According to r²SCAN0, LiV$_3$O$_8$ in No. 11 (remark: the highest polar mode's) has a TO(Γ) frequency of 1120 cm-1.
At the r²SCAN level, USi$_2$ in No. 141 shows a spin magnetic moment of U of 2.15 Bohr magnetons.
In experiments on WSe2 (P63/mmc), the smallest direct gap is 1.69 eV (0 K, reflectance of the A exciton). At the G₀W₀@HSE06 level, 2H-WSe2 in P63/mmc (on the r2SCAN+rVV10 structure) shows a calculated direct band gap of 2.01 eV.
Experimentally, KTiO(AsO4) (Pna21) has a = 13.13, b = 6.581, c = 10.781 Å (diffraction, on the paper's own axes). At the HSEsol level, KTiO(AsO$_4$) in No. 33 shows a lattice constant a of 13.041 Å, a lattice parameter b of 6.532 Å and a c-axis length of 10.691 Å.
Measurements on Li2PbGeS4 (I-42m) find a = 6.522, c = 7.76 Å. At the HSE06+D3 level, Li$_2$PbGeS$_4$ in No. 121 shows a lattice constant a of 6.427 Å and a c-axis length of 7.620 Å.
At the r²SCAN level, CeRu4P12 in Im-3 shows a formation energy of -0.77 eV atom⁻¹.
As measured, Cu3N (Pm-3m) has a = 3.81 Å (D0_9). At the r²SCANh level, Cu3N in Pm-3m shows a lattice constant a of 3.792 Å.
Experiment gives La2Hf2O7 (Fd-3m) a = 10.764 Å (pyrochlore, powder, calcined at 1300 °C, synchrotron XRD). According to PBE, pyrochlore La$_2$Hf$_2$O$_7$ has a lattice constant a of 10.832 Å.
Experimentally, LaAl3 (P63/mmc) has a formation enthalpy of -176 kJ/mol (powder, direct calorimetry). At the HSEsol level, Ni3Sn-type LaAl$_3$ shows a formation energy of -0.52 eV atom⁻¹.
At the PBEsol level, LaVO4 in P21/c (remark: the highest of several in any direction) shows a LO phonon frequency at Γ of 928 cm-1.
Experiment gives Ga4SnS7 (Pc) a band gap of 3.1 eV. According to HSE06+D3, Ga4SnS7 in Pc has a calculated electronic band gap of 3.39 eV.
At the rVV10 level, spinel HgCr$_2$S$_4$ (remark: without LO-TO splitting) shows a highest optical phonon frequency at Γ of 366 cm-1.
As measured, CdSiP2 (I-42d) has a = 5.678, c = 10.431 Å (chalcopyrite, 298 K). At the SCAN level, CdSiP2 in I-42d shows a lattice constant a of 5.665 Å and a c-axis length of 10.491 Å.
Experimentally, Ru (P63/mmc) has a bulk modulus of 320.8 GPa (300 K). At the BLYP level, hcp Ru in No. 194 shows a K$_0$ of 271 GPa.
Experiment gives Ti2AlC (P63/mmc) a longitudinal speed of sound of 8.53 km/s (by ultrasonic pulse echo, on a polycrystal), a transverse speed of sound of 5.423 km/s (polycrystal, resonant ultrasound spectroscopy) and a Debye temperature of 732 K (polycrystal, from elastic constants, ultrasonic speeds of sound). At the BLYP level, Ti$_2$AlC MAX phase shows a compressional wave velocity v$_p$ of 8.17 km s⁻¹, a transverse elastic wave velocity of 5.11 km s⁻¹ and a θ$_D$ of 688 K.
Experimentally, Bi12SiO20 (I23) has a bulk modulus of 63 GPa (powder, synchrotron X-ray diffraction under pressure). According to optB86b-vdW, sillenite-type Bi$_{12}$SiO$_{20}$ has a K$_0$ of 64 GPa.
At the r²SCAN+rVV10 level, layered perovskite Sr2RuO4 in I4/mmm shows a cohesive energy of 5.55 eV atom⁻¹.
In the lab, BiOCl (P4/nmm) shows a formation enthalpy of -87.7 kcal/mol (298 K). According to PBE, tetragonal BiOCl in P4/nmm has a formation energy of -1.25 eV atom⁻¹.
When Mg (P63/mmc) is measured, the volume is 23.79 Å³/atom (diffraction). At the r²SCANh level, alpha-Mg shows a mean atomic volume of 22.6 Å³/atom.
At the r²SCAN level, CsCuZrS$_3$ in No. 63 shows a cohesive energy of 4.68 eV atom⁻¹.
When CeN (Fm-3m) is measured, the formation enthalpy is -326.6 kJ/mol (298 K). According to r²SCAN+D3, rock-salt CeN has a formation energy of -1.73 eV atom⁻¹.
At the LDA level, YNiGe$_3$ in No. 65 shows a formation energy of -0.68 eV atom⁻¹.
According to LDA, BaLa$_2$ZnO$_5$ in No. 140 has an ion-clamped dielectric constant of 4.90.
Experiment gives SrTiO3 (Pm-3m) a C44 of 124 GPa (single crystal). At the optB88-vdW level, cubic SrTiO$_3$ shows a C33 of 333 GPa, a C44 of 114 GPa and a C66 of 114 GPa.
According to PBEsol, Cr$_5$B$_3$ in No. 140 has a total magnetic moment per atom of 0.00 μB per atom.
As measured, Bi2Ga4O9 (Pbam) has a band gap of 2.75 eV (powder). According to HSE06, mullite-type Bi$_2$Ga$_4$O$_9$ has a calculated direct band gap of 4.39 eV.
Measurements on CoLiO2 (R-3m) find a bulk modulus of 141 GPa (layered rhombohedral (O3), powder, 300 K, high-pressure synchrotron XRD). At the r²SCAN+D3 level, HT-CoLiO2 shows a K$_0$ of 170 GPa.
Measurements on Er3Al5O12 (Ia-3d) find a Debye temperature of 630 K. According to B3LYP, Er$_3$Al$_5$O$_{12}$ garnet has a θ$_D$ of 633 K.
In experiments on RbBr (Fm-3m), the band gap is 7.4 eV (rocksalt). According to G₀W₀@r²SCAN, plus r²SCAN's shift by spin-orbit coupling, NaCl-type RbBr (using the r2SCAN-rVV10 relaxed structure) has a calculated electronic band gap of 7.25 eV.
At the RPBE level, FeGe(OH)$_6$ in No. 1 shows a calculated direct band gap of 0.51 eV.
According to SCAN, NdAlGe in No. 109 has a formation energy of -0.77 eV atom⁻¹.
Measurements on OsP2 (Pnnm) find a volume of 14.45 Å³/atom (120 K, diffraction). According to HSE06, marcasite-type OsP2 in Pnnm has a mean atomic volume of 14.5 Å³/atom.